We ran WC on AuAlPt2F12 in P-1 and found that its computed VBM–CBM gap is 1.00 eV.

We ran PBE0@PBE on GaAl4As5 in Cm (-3% uniaxial strain along [001]) and found that its computed VBM–CBM gap is 2.39 eV.

When Pd2TeSeS2 in P21 (at 4 GPa) is calculated with rVV10, the computed VBM–CBM gap is 0.00 eV.

We ran LDA on SnSi3 in P3m1 (remark: doubtful: the gap is so narrow that the bands may be crossed or inverted) and found that its computed VBM–CBM gap is 0.06 eV.

We ran PBE on C54 titanium disilicide (-2.4% uniaxial strain along [010]) and found that its computed VBM–CBM gap is 0.00 eV. In the lab, unstrained TiSi2 (Fddd) shows a band gap of 0 eV (a metal, no gap).

When Hf2ZrTiS8 in P-42m (at 2.5 GPa) is calculated with HSE06, the computed VBM–CBM gap is 1.49 eV.

When HfZrCN in P2/m (-1.5% uniaxial strain along [001]) is calculated with rev-vdW-DF2, the computed VBM–CBM gap is 0.00 eV.

When ilmenite-type lithium metatantalate (+1.8% shear strain between [11-20] and [0001]) is calculated with PBEsol, the computed VBM–CBM gap is 4.39 eV. As measured, unstrained LiTaO3 (R3c) has a band gap of 4.64 eV (optical absorption edge).

We ran PBE+D3 on soda niter (NaNO3) (-2% biaxial strain in the (0001) plane) and found that its computed VBM–CBM gap is 2.77 eV.

We ran r2SCAN on TiNiSi in F-43m (on the lattice of VNiSi) and found that its computed VBM–CBM gap is 0.93 eV.

We ran GW (G0W0 from PBE) on AlAs (aluminium arsenide) (-1.5% biaxial strain in the (001) plane) and found that its computed VBM–CBM gap is 1.95 eV. In the lab, unstrained AlAs (zincblende, F-43m) shows a band gap of 2.13 eV (300 K).

When Ni4SiGe3 in Pm (+1% biaxial strain in the (001) plane) is calculated with PBEsol, the computed VBM–CBM gap is 0.00 eV.

When MgZnHf2O6 in R3 (at 6 GPa) is calculated with HSE06@PBE, the computed VBM–CBM gap is 6.54 eV.

We ran rSCAN on NaTaN2 in R-3m and found that its computed VBM–CBM gap is 1.62 eV.

We ran PBEsol on Sc2TaBiO8 in I-4 (on the lattice of Sc2TaNbO8) and found that its computed VBM–CBM gap is 1.60 eV.

When SnGeSiS6 in Cc is calculated with SCAN, the computed VBM–CBM gap is 2.08 eV.

When GeSi3O8 in P3 is calculated with HSE06@PBE, the computed VBM–CBM gap is 6.72 eV.

We ran PBE on In4Ga2P5As in Pm (+2% biaxial strain in the (100) plane, other dimensions held) (remark: doubtful: the gap is so narrow that the bands may be crossed or inverted) and found that its computed VBM–CBM gap is 0.14 eV.

When Lu2ScZn9 in P-3m1 is calculated with PW91, the computed VBM–CBM gap is 0.00 eV.

We ran PBE0@PBE on SnSi3Ge4 in Pmm2 (+2% biaxial strain in the (001) plane) (remark: doubtful: the step to a band edge, which was taken from another method's bands, may not hold here) and found that its computed VBM–CBM gap is 1.17 eV.

We ran HSE03 on antiperovskite Ca3PbO (at 1 GPa) and found that its computed VBM–CBM gap is 0.21 eV.

When NbWSSe3 in P3m1 (+2% biaxial strain in the (0001) plane) is calculated with PBE+D3(BJ), the computed VBM–CBM gap is 0.00 eV.

We ran HSE06@PBE on w-BN in P63mc (+3% uniaxial strain along [11-20]) and found that its computed VBM–CBM gap is 6.57 eV. Experiment gives unstrained BN (hexagonal, P63/mmc) a band gap of 5.9 eV.

When PbSn4Te5 in I4/mmm (+3% biaxial strain in the (100) plane) is calculated with rSCAN (remark: doubtful: the gap is so narrow that the bands may be crossed or inverted), the computed VBM–CBM gap is 0.14 eV.

When Si2GeP4 in P21/m (+1.5% uniaxial strain along [001]) is calculated with PBE, the computed VBM–CBM gap is 0.00 eV.

When Co3LaB in Pm-3m is calculated with r2SCAN, the computed VBM–CBM gap is 0.00 eV.

We ran MS2 on BeAl2O4 (beryllium aluminium oxide) in Pnma (+3.38% shear strain between [001] and [100]) and found that its computed VBM–CBM gap is 6.57 eV. Experimentally, unstrained BeAl2O4 (chrysoberyl, Pnma) has a band gap of 9.0 eV (single crystal).

We ran HSE03 on a two-dimensional structure of WSSe and found that its computed VBM–CBM gap is 2.07 eV.

We ran HSE06@PBE on Ge2SiN4 in I-42d (-2% biaxial strain in the (001) plane) and found that its computed VBM–CBM gap is 4.37 eV.

We ran HSE06@PBE on SnSi3O8 in R3m and found that its computed VBM–CBM gap is 5.23 eV.

We ran HSE06@PBE on InAlN2 in P3m1 (+3% biaxial strain in the (0001) plane) and found that its computed VBM–CBM gap is 1.79 eV. When Al0.5In0.5N (alloy, wurtzite, P63mc) is measured, the optical gap is 2.56 eV (film, sputtered on sapphire, degenerate n-type 10^20-10^21 cm-3, Burstein-Moss shifted).

We ran rSCAN on Ni3PdSi4 in Pm (+2.4% uniaxial strain along [010]) and found that its computed VBM–CBM gap is 0.00 eV.